Formula; Space group; measured; Functional; V/N [Å³ per atom]
Sc4Hf2AlInC2; I4/mmm; -; SCAN+rVV10; 18
Sc2Pd2CuAu; Amm2; -; r2SCAN; 17
RuPtAl2; Pmmm; -; optB88-vdW; 14
YVO4; I4_1/amd; volume = 13.28 Å³/atom (diffraction); PET-MAD-S 1.6+D3(BJ) (machine-learned potential); 13